Calculated properties

- NiIr (space group Fd-3m): DFT (LDA) total magnetic moment per atom 0.44 μ_B/atom
- Co3Sn2S2 (space group R-3m), spins alternating (0001) planes: vdW-DF-cx (remark: doubtful: the smearing may have much effect on the result) total magnetic moment per atom 0.00 μ_B/atom; vs experimental value: Co3Sn2S2 (shandite, R-3m): saturation moment per atom 0.1329 μB (magnetometry)
- Pb2SbVO6 (space group Pmm2), +0.5% uniaxial strain along [010]: DFT-PBEsol total magnetic moment per atom 0.12 μ_B/atom
- Gd2AgC10 (space group Cmmm): PBE+U total magnetic moment per atom 0.00 μ_B/atom